Calculated properties

| Compound | Space group | Case | Theory | Volume per atom [Å³ per atom] | experimental value |
|---|---|---|---|---|---|
| calcium metaphosphate | P41212, No. 92 | spin-restricted | r2SCAN | 14.4 | CaP2O6 (Cc): volume = 13.07 Å³/atom (296 K, diffraction) |
| Co2 Ni1 O6 Sr1 | P-31m, No. 162 | - | r²SCAN+U | 12.0 | - |
| RbNaTa2O6 | Amm2 | no spin | r2SCAN | 12.7 | - |
| Cd1 Li1 Mg1 | Cmcm, No. 63 | - | r2SCAN | 19.4 | - |
| Ca2 Mg1 Sb2 | P-3m1, No. 164 | - | r²SCAN+rVV10 | 30.3 | - |
| As1 Si7 | P-43m, No. 215 | - | r2SCAN | 20.3 | - |
| boric oxide | P32, No. 145 | - | r2SCAN | 7.3 | B2O3 (P3121): volume = 9.05 Å³/atom (diffraction) |
| Ba2 Ni1 O6 Pd1 | P-3m1, No. 164 | - | r²SCAN+U | 14.1 | - |
| MS2-lithium monoboride | - | - | PBE | 11.3 | - |
| As1 Cd1 In4 Rb2 | P4mm, No. 99 | - | r2SCAN | 31.0 | - |
| Ag2 Mn1 S4 Zr1 | Pm, No. 6 | - | r²SCAN+rVV10 | 20.4 | - |
| Al1 N1 Nb2 | P63/mmc, No. 194 | - | r2SCAN | 13.9 | - |
| sodium cyanate | R3m, No. 160 | - | r2SCAN | 14.3 | volume = 13.93 Å³/atom (diffraction) |
| Ca1 Li2 Tl1 | Fm-3m, No. 225 | - | r2SCAN | 21.8 | - |
| Nb1 Pt1 Sn1 | F-43m, No. 216 | - | PBE | 20.9 | - |
| antiperovskite Sc3AlC | - | - | r2SCAN | 18.2 | - |